First-principles data

According to SevenNet-0 (machine-learned potential), Ga3 Hf5 in P63/mcm (ε_biax = +1.6% in the (0001) plane) has a volume per atom of 19.9 Å^3/atom. Measurements on unstrained Ga3 Hf5 (P63/mcm) find a volume of 19.48 Å³/atom (diffraction).
According to GGA-PBEsol, RbMnBiCl6 in P312 has a volume per atom of 31.7 Å^3/atom.